Simulation summary

In5ScN6 in Pmm2 was studied in MACE-MPA-0 (machine-learned potential), where its shear modulus (Hill average) equals 44.60 GPa, its Young's modulus (Hill average) equals 118.0 GPa, its Poisson's ratio (Hill average) equals 0.323, its longitudinal speed of sound in a polycrystal equals 5.292 km/s, its transverse speed of sound in a polycrystal equals 2.704 km/s and its elastic Debye temperature equals 358.3 K.

ScAgSTe in Pmm2 was studied in PET-OMAD-S (machine-learned potential), where its shear modulus (Hill average) equals 30.61 GPa, its Young's modulus (Hill average) equals 77.05 GPa, its Poisson's ratio (Hill average) equals 0.259, its longitudinal speed of sound in a polycrystal equals 4.011 km/s, its transverse speed of sound in a polycrystal equals 2.289 km/s and its elastic Debye temperature equals 269.4 K.

Mg4VN4 in P-43m was studied in PET-OMat-S (machine-learned potential), where its shear modulus (Hill average) equals 75.59 GPa, its Young's modulus (Hill average) equals 189.0 GPa, its elastic constant C11 equals 238.6 GPa, its elastic constant C12 equals 70.01 GPa, its elastic constant C44 equals 70.28 GPa and its Poisson's ratio (Hill average) equals 0.250.

Within DFT-PBE, GeSi5 in P3m1 is found to have a shear modulus (Hill average) of 60.29 GPa, a Young's modulus (Hill average) of 145.9 GPa, an elastic constant C11 of 171.6 GPa, an elastic constant C12 of 44.61 GPa and an elastic constant C13 of 35.61 GPa.

Sb2Te3 in R-3m was studied in revPBE+D3, where its shear modulus (Hill average) equals 21.09 GPa, its Young's modulus (Hill average) equals 51.18 GPa, its elastic constant C11 equals 83.01 GPa, its elastic constant C12 equals 18.11 GPa, its elastic constant C13 equals 18.59 GPa and its elastic constant C33 equals 27.74 GPa. When it is measured, the shear modulus is 18 GPa (polycrystal, 300 K, resonant ultrasound) and the Young's modulus is 45 GPa (polycrystal, 300 K, resonant ultrasound).

GaBP2 in P3m1 was studied in MACE-MPA-0 (machine-learned potential), where its shear modulus (Hill average) equals 46.19 GPa, its Young's modulus (Hill average) equals 119.0 GPa, its elastic constant C11 equals 132.0 GPa, its elastic constant C12 equals 57.19 GPa, its elastic constant C13 equals 62.03 GPa and its elastic constant C33 equals 248.7 GPa.

Within PET-MAD-S 1.6 (machine-learned potential), Ti2HfCN2 in I4/mmm is found to have a shear modulus (Hill average) of 161.3 GPa, a Young's modulus (Hill average) of 400.4 GPa, an elastic constant C11 of 452.1 GPa, an elastic constant C12 of 201.2 GPa, an elastic constant C13 of 107.8 GPa and an elastic constant C33 of 585.2 GPa.

Within MACE-MPA-0 (machine-learned potential), In3Ga2AlAs6 in Cm is found to have a shear modulus (Hill average) of 24.33 GPa, a Young's modulus (Hill average) of 63.89 GPa, a Poisson's ratio (Hill average) of 0.313, a Vickers hardness (empirical estimate) of 3.675 GPa, a longitudinal speed of sound in a polycrystal of 4.228 km/s and a transverse speed of sound in a polycrystal of 2.207 km/s.

RuCoNi2Si8 in P4mm was studied in PET-OMat-S (machine-learned potential), where its shear modulus (Hill average) equals 45.36 GPa, its Young's modulus (Hill average) equals 123.7 GPa, its elastic constant C11 equals 203.3 GPa, its elastic constant C12 equals 105.5 GPa, its elastic constant C13 equals 137.4 GPa and its elastic constant C33 equals 196.8 GPa.

ordered In0.25Ga0.5Al0.25Sb in R3m was studied in DFT-PBEsol (remark: doubtful), where its shear modulus (Hill average) equals 25.07 GPa, its Young's modulus (Hill average) equals 64.29 GPa, its elastic constant C11 equals 84.25 GPa, its elastic constant C12 equals 35.15 GPa, its elastic constant C13 equals 26.93 GPa and its elastic constant C33 equals 96.69 GPa.

Co2NCl in P3m1 was studied in MACE-MPA-0 (machine-learned potential) (remark: doubtful: it relaxed to a cell whose proportions differ from the given one's by over 8%), where its shear modulus (Hill average) equals 27.96 GPa, its Young's modulus (Hill average) equals 72.60 GPa, its elastic constant C11 equals 126.5 GPa, its elastic constant C12 equals 83.20 GPa, its elastic constant C13 equals 17.00 GPa and its elastic constant C33 equals 87.27 GPa.

Within SevenNet-l3i5 (machine-learned potential), KLaZr2O6 in Pmm2 is found to have a shear modulus (Hill average) of 58.48 GPa, a Young's modulus (Hill average) of 152.8 GPa, a Poisson's ratio (Hill average) of 0.307, a longitudinal speed of sound in a polycrystal of 6.394 km/s, a transverse speed of sound in a polycrystal of 3.376 km/s and an elastic Debye temperature of 457.9 K.

Within DFT-PBEsol, perovskite BaSnO3 (relaxed from Pmmm) is found to have a shear modulus (Hill average) of 96.63 GPa, a Young's modulus (Hill average) of 238.5 GPa, an elastic constant C11 of 283.1 GPa, an elastic constant C12 of 82.69 GPa and an elastic constant C44 of 94.31 GPa. When it is measured, the shear modulus is 99.9 GPa (cubic, ceramic, 298 K, about 95% dense) and the Young's modulus is 244 GPa (powder, ultrasonic pulse-echo).

In2ScAlO6 in P4/mmm was studied in MACE-MPA-0 (machine-learned potential), where its shear modulus (Hill average) equals 52.25 GPa, its Young's modulus (Hill average) equals 138.9 GPa, its elastic constant C11 equals 213.5 GPa, its elastic constant C12 equals 125.2 GPa, its elastic constant C13 equals 75.55 GPa and its elastic constant C33 equals 241.1 GPa.

Within PET-OMat-S (machine-learned potential), ordered In0.25Ga0.75P0.75Sb0.25 in Pmm2 is found to have a shear modulus (Hill average) of 34.21 GPa, a Young's modulus (Hill average) of 86.06 GPa, a Poisson's ratio (Hill average) of 0.258, a Vickers hardness (empirical estimate) of 5.165 GPa, a longitudinal speed of sound in a polycrystal of 4.758 km/s and a transverse speed of sound in a polycrystal of 2.717 km/s.

BeCo3O4 in I-42m was studied in PET-OMat-S (machine-learned potential) (remark: not the ground state), where its shear modulus (Hill average) equals 56.30 GPa, its Young's modulus (Hill average) equals 148.4 GPa, its elastic constant C11 equals 185.7 GPa, its elastic constant C12 equals 106.5 GPa, its elastic constant C13 equals 118.0 GPa and its elastic constant C33 equals 167.4 GPa.